Computed values

Crystal & Symmetry & Case & observed & Theory & Remark & Result \\
\hline
FeB-type TiSi & Pnma & - & - & DFT-r2SCAN & - & cell volume per atom 14.7 Å^3/atom \\
Cd$_4$P$_6$ICl & C2 & - & - & DFT-PBEsol & - & ΔE$_f$ -0.32 eV per atom \\
ZrHfO$_4$ & Pmmn & (100) facet, 7.1 Å thin film & - & DFT (LDA) & doubtful: it includes the strain energy of another functional's geometry & γ$_{surf}$ 1.39 J/m^2 \\
Co & Fm-3m & - & Co (cubic close-packed (fcc), nanocrystalline, Fm-3m): ordered moment 1.8 μB (film, 21.6 nm, for Co, 300 K, SQUID magnetometry) & DFT-PBE & - & density of electronic states g(E) within roughly 0.2 eV on either side of the Fermi level 1.190 states/eV per atom; mean Fermi velocity ⟨v$_F$⟩ 3.681 10⁵ m/s; spin polarization around the Fermi energy -74.46 %; maximum spin magnetic moment on a single atom 1.698 μ_B \\
Al$_3$PAs$_2$ & Cc & (010) facet, 11.9 Å thin film & - & DFT-PBE & - & ionisation energy 5.55 eV \\
wurtzite BN & - & (10$\bar{1}$0) facet, 8.8 Å thin film & bulk BN (h-BN, P63/mmc): band gap 5.9 eV (approximate) & PBE0@PBE & - & calculated bandgap 5.92 eV \\
SnTiHf$_2$O$_8$ & Cm & - & - & RPBE & doubtful & electron effective mass 1.53 m_0 \\
Pt$_2$CoSi$_6$ & Immm & - & - & PET-OMat-S (machine-learned potential) & - & G$_{VRH}$ 31.08 GPa; E$_{VRH}$ 87.38 GPa; highest phonon frequency at q = 0 for the cell used in the calculation 398.8 cm-1; Poisson's ratio (Hill) 0.406; longitudinal sound speed in the polycrystalline material 5.088 km s⁻¹; transverse acoustic velocity v$_T$ in polycrystalline form 2.026 km s⁻¹ \\
MgGeN$_2$ & R3m & - & - & DFT-PBE & - & unit cell dimension a 3.234 Å; unit-cell edge length c 16.32 Å \\
InSc$_3$ & Pm$\bar{3}$m & - & - & DFT-PBE & - & calculated bandgap 0.00 eV \\
wurtzite InSb & - & (11$\bar{2}$0) facet, 7.0 Å thin film & - & DFT-r2SCAN & - & mean nearest-neighbor separation 2.826 Å; slab thickness d between the centres of the outermost atoms 5.134 Å; smallest interatomic separation 2.807 Å \\
Ag$_3$PS$_4$ & Pmn2$_1$ & (100) facet, 11.3 Å thin film & bulk Ag3PS4 (Pmn21): optical gap 2.43 eV (at room temperature, by diffuse reflectance) & HSE06@PBE & - & calculated direct gap E$_g$,dir 2.925 eV \\
orthorhombic BaI2 & Pnma & (001) surface, 21.7 Å film & - & HSE06@PBE & - & ionisation energy 6.43 eV \\
AuGaTe2 & R3m & (11-20) surface, 8.9 Å film & - & DFT-PBE & doubtful: it includes the strain energy of another functional's geometry & γ$_{surf}$ 0.06 J/m^2 \\
rammelsbergite (NiAs2) & Pnnm & - & - & DFT-PBEsol & - & density of electronic states g(E) within roughly 0.2 eV on either side of the Fermi level 0.408 states/eV per atom \\
Ga$_2$TeSe & Cm & isolated sheet, 2 monolayers & GaTe0.5Se0.5 (alloy, monoclinic, C2/m): band gap 1.8 eV (nanostructure, photoluminescence) & PBE+D3(BJ) & - & calculated bandgap 0.79 eV \\
Ga$_3$As$_2$Sb & C2 & (100) facet, 12.4 Å thin film & - & PET-OMAD-S (machine-learned potential) & - & γ$_{surf}$ 0.55 J/m^2 \\
Zn2STe & P3m1 & (11-20) surface, 4.0 Å film & - & DFT-HSE06 & - & calculated direct gap E$_g$,dir 3.906 eV \\
Mn2ZnAl & P4/mmm & (110) surface, 7.7 Å film & - & DFT-PBEsol & - & density of electronic states g(E) within roughly 0.2 eV on either side of the Fermi level 0.888 states/eV per atom; spin polarization around the Fermi energy -35.78 %; maximum spin magnetic moment on a single atom 3.226 μ_B \\
MoTiN$_2$ & P$\bar{6}$m2 & (11$\bar{2}$0) facet, 8.6 Å thin film & - & DFT-PBE & - & E$_{vac}$ − E$_F$ 3.70 eV \\
Cu$_3$Ni & R$\bar{3}$m & (11$\bar{2}$0) facet, 6.2 Å thin film & - & DFT-PBE & doubtful: it includes the strain energy of another functional's geometry & γ$_{surf}$ 2.13 J/m^2 \\
MgCa$_2$P$_2$O$_8$ & R$\bar{3}$m & - & - & MACE-MPA-0 (machine-learned potential) & - & ΔE$_f$ -2.86 eV per atom \\
Ta3Ge4Si2 & C222 & - & - & PET-OMAD-S (machine-learned potential) & - & lowest Γ-point phonon frequency excluding acoustic modes (imaginary reported as negative) 102.2 cm-1 \\
NiMo$_2$B$_2$ & Immm & (010) facet, 6.7 Å thin film & - & DFT-PBE & - & E$_{vac}$ − E$_F$ 5.06 eV \\